When NbMo₄ (space group C2/m) is calculated with r2SCAN meta-GGA, the volume is 16.1 Å³/atom. We ran r2SCAN meta-GGA on Cu₇Sb (space group Fm3̄m) and found that its volume is 12.9 Å³/atom. We ran PET-OMat-S (machine-learned potential) on Na₂CrO₄ (space group R3̄) (-0.5% biaxial strain in the (0001) plane) and found that its volume is 16.2 Å³/atom. In experiments on unstrained Na2CrO4 (Cmcm), the volume is 13.84 Å³/atom (diffraction). We ran PET-MAD-S 1.6 (machine-learned potential) on LiAg₂PSe₄ (space group I4̄) and found that its bulk modulus is 41 GPa. When Sr₂Ca₂SbBiO (space group I4mm) is calculated with DD-r2SCANH, the computed smallest direct gap is 1.700 eV. We ran optPBE-vdW on SC16 GaAs (space group Pa-3) and found that its Vickers hardness (empirical estimate) is 5.942 GPa, its longitudinal speed of sound in a polycrystal is 4.469 km/s, its transverse speed of sound in a polycrystal is 2.704 km/s and its elastic Debye temperature is 316.1 K. Measurements on GaAs (F-43m) find a longitudinal speed of sound of 5.24 km/s, a transverse speed of sound of 3.35 km/s (single crystal, 300 K, piezoelectrically active shear mode) and a Debye temperature of 344 K (0 K). Measurements on GaAs (cubic, F-43m) find a Knoop hardness of 750 kgf/mm², or 7.35 GPa (298 K). We ran r2SCAN+rVV10 on GeO (space group Cmce) and found that its hole mass (harmonic mean over directions) is 0.964 m_e. When a sheet of WMoS3Te (+0.8% biaxial strain in its plane) is calculated with WC (remark: doubtful), the ionization potential is 5.81 eV. We ran OFR2 on Lu3Sc3P2As3Sb (space group Cm) and found that its density of states within about 0.4 eV of the Fermi level is 0.133 states/eV per atom. We ran HSE06 hybrid DFT on CsBrF₂ (space group R3̄m) and found that its computed band gap is 4.91 eV. When SrPbZn₂O₂S₂ (space group P3m1) is calculated with B3LYP, the computed band gap is 3.69 eV. We ran rVV10 on TaPt₂Se₃Te₃ (space group Cm) (at 2 GPa) and found that its volume is 24.6 Å³/atom. We ran WC on Zr2VFe3 (space group R-3m) (spins 120° order) and found that its density of states within about 0.2 eV of the Fermi level is 1.156 states/eV per atom and its largest spin moment on one atom is 0.001 μB. When AuAgSn₄ (space group Fd3̄m) is calculated with DFT (PBEsol), the volume is 24.8 Å³/atom. When Pb₄Te₃Se (space group Pm3̄m) is calculated with MACE-MPA-0 (machine-learned potential), the formation energy is -0.44 eV/atom. We ran AK13 on Al₂LiAgO₄ (space group P6̄m2) and found that its electron effective mass is 2.35 m_e. When Co₃Ni₂ (space group P4/mmm) (+1.5% biaxial strain in the (110) plane) is calculated with r2SCAN meta-GGA, the density of states within about 0.2 eV of the Fermi level is 0.772 states/eV per atom, the spin polarisation near the Fermi level is -63.68 % and the largest spin moment on one atom is 1.934 μB. We ran r2SCAN meta-GGA on ScInO3 (space group P63/mmc) and found that its formation energy is -2.79 eV/atom. We ran DFT (PBEsol) on a 2D sheet of TiCl₃ (+4% uniaxial strain along a shortest lattice vector, other dimensions held) and found that its magnetic moment is 0.25 μB/atom. When Ga₃Al₂PSb₄ (space group R3m) is calculated with MACE-MPA-0 (machine-learned potential) (remark: without LO-TO splitting), the highest zone-center phonon is 334 cm-1. When ZB InP (+4.5% shear strain between [001] and [110]) is calculated with Vashishta (force field), the energy relative to the unstrained cell is 5.894 meV/atom and the shear stress is 1.654 GPa. When TaMo₃SSe₇ (space group Pm) is calculated with r2SCAN+rVV10 (remark: doubtful: it includes the strain energy of another functional's geometry), the formation energy is -0.82 eV/atom. When AgIrS₂ (space group P3̄m1) is calculated with TM, the volume is 17.2 Å³/atom. When Mn₄Pt₂CuAg (space group C222) (+3% biaxial strain in the (001) plane, other dimensions held) is calculated with HISS, the computed band gap is 0.00 eV. When C4Cl4S3 (space group P-1) is calculated with rVV10, the volume is 20.3 Å³/atom. Experimentally, it has a volume of 21.18 Å³/atom (180 K, diffraction). We ran SevenNet-l3i5 (machine-learned potential) on InBr₂I (space group P6₃/mmc) (remark: doubtful: it relaxed to a cell whose proportions differ from the given one's by over 8%) and found that its volume is 47.2 Å³/atom. We ran HSE06+D3 on C₃₆H₃₀Te₆ (space group P1̄) and found that its computed band gap is 1.74 eV. We ran DFT (PBEsol) on YSc₂InN₄ (space group Pmmm) (remark: doubtful) and found that its static dielectric constant is 158.6. When NbMn₂Te₆ (space group C2/m) (+1.6% biaxial strain in the (010) plane, other dimensions held) is calculated with HSEsol, the computed band gap is 0.00 eV. When Ti₆C₅S (space group C2/m) is calculated with DFT (PBEsol), the density of states within about 0.4 eV of the Fermi level is 0.299 states/eV per atom. We ran r2SCAN meta-GGA on TiCoCu (space group I4mm) (+2.4% biaxial strain in the (001) plane) and found that its volume is 13.1 Å³/atom. When Ba2MgBi2 (space group Cmc21) is calculated with HLE17, the computed smallest direct gap is 0.983 eV.